formula  symmetry  case  method  remark  result  lab value
MgZnO2  P3m1  -3% biaxial strain in the (10-10) plane  vdW-DF-cx  -  mean electron effective mass 0.31 m_e  -
In2TeS  Ama2  -  LDA  -  formation energy -0.35 eV/atom  -
Ge5SiN8  R-3m  -  r²SCAN  -  mean electron effective mass 0.40 m_e  -
ZnSc2Si  P4/mmm  under 6 GPa pressure  PBEsol  -  change in volume -5.850 %  -
NbPO5  P4/nmm  -  PBEsol  -  volume 12.0 Å³/atom  NbPO5 (P4/n): volume 11.97 Å³/atom (diffraction)
buetschliite (CaK2C2O6)  -  +4.5% axial strain along [1-100] at fixed cross-section  PBEsol  -  energy relative to the unstrained cell 8.734 meV/atom; uniaxial stress, positive in tension 4.645 GPa  -
Mg4SSe2Te  Cm  -  PBEsol  doubtful  hole mass (harmonic mean over directions) 0.652 m_e  -
GaScN2  R-3m  (0001) in-plane biaxial strain of +0.5%  HSE06  -  theoretical smallest direct gap 4.231 eV  -
TiS2  P-3m1  -  GFN1-xTB (tight binding)  doubtful: it relaxed to a cell whose proportions differ from the given one's by over 8%  volume 17.3 Å³/atom  volume 18.96 Å³/atom (diffraction)
PbSiGe2  R3m  lattice fixed to that of SnSiGe2  PBEsol  -  theoretical band gap 0.00 eV  -
BaCaHf2O6  Pmm2  at 4 GPa  PBE0  -  theoretical smallest direct gap 6.150 eV  -
BiSbSTe2  R3m  -  LDA  -  volume 29.3 Å³/atom  -
TaRuIrCo  Pmmm  -1.5% biaxial strain in the (100) plane, other dimensions held  PBEsol  -  density of states within about 0.2 eV of the Fermi level 0.780 states/eV per atom; mean Fermi velocity 4.221 10⁵ m/s; energy relative to the unstrained cell 13.66 meV/atom; mean in-plane stress, positive in tension -11.03 GPa  -
ZrHfSe3Te  -  two-dimensional (2D) nanosheet, strained +0.5% along both in-plane axes  PBEsol  doubtful  density of states within about 0.2 eV of the Fermi level 0.121 states/eV per atom  -
Ge2CO6  C222  -  r2SCAN+D3(BJ)-ATM  -  formation energy -1.36 eV/atom  -
CdMg2CoO4  Pm  -  PBEsol  -  net magnetic moment 0.38 μB/atom  -
PtSnS2Se2  -  two-dimensional (2D) nanosheet  r²SCAN  doubtful  ionization energy 5.73 eV  -
GaNi3  Pm-3m  -  LDA  -  net magnetic moment 0.15 μB/atom  GaNi3 (Pm-3m): saturation moment per atom 0.122 μB (doped with 1 at.% Fe; printed per Fe atom, magnetization)
Cd3S2Te  C2/m  -  LAK  -  theoretical band gap 0.00 eV  -
Ga6SbAs5  P3m1  (11-20) in-plane biaxial strain of +1.5%  GFN1-xTB (tight binding)  -  volume 25.4 Å³/atom  -
Zr2HfCN2  C2/m  (001) in-plane biaxial strain of +0.5%  PBEsol  -  longest distance from Hf to its first shell of neighbours 2.305 Å; strain normal to the (001) plane -0.334 %  -
RbCsClI  P4mm  (001) in-plane biaxial strain of -1.2%  PBE0@PBE  -  theoretical band gap 5.93 eV  -
NbKCl6  I-4m2  -  PET-MAD-S 1.6 (machine-learned potential)  doubtful: it includes the strain energy of another functional's geometry  formation energy -1.73 eV/atom  -
TlBiS2  R-3m  -  PBEsol  -  volume 26.1 Å³/atom  volume 26.59 Å³/atom (295 K, diffraction)
TiTaSiGe  Pmm2  -  PBEsol  -  formation energy -0.41 eV/atom  -
Co5Ir3Si8  Cm  -  PBE  -  mean distance from the Ir site to its 10 nearest neighbours 2.611 Å  -
hcp Ru  -  -  GFN1-xTB (tight binding)  -  lowest optical phonon at the zone centre (negative if imaginary) 159.3 cm⁻¹  -
AlAg6Sb  Pmm2  uniaxially strained by -1% along [010]  PBE  -  theoretical band gap 0.00 eV  -
NiW  P4/mmm  (001) in-plane biaxial strain of -1.2%  PET-OMat-S (machine-learned potential)  without LO-TO splitting  highest zone-center phonon frequency 222 cm-1  -
TaSbO5  Pm  -  PBE  -  hole mass (harmonic mean over directions) 2.086 m_e  -
ZrHfO4  P-4m2  uniaxially strained by +1% along [001]  WC  -  mean electron effective mass 0.89 m_e  -
Al2Fe3Mo3C2  P-4m2  under 4 GPa pressure  PBE  -  density of states within about 0.2 eV of the Fermi level 0.803 states/eV per atom; spin polarisation near the Fermi level -19.17 %; largest spin moment on one atom 1.656 μB  -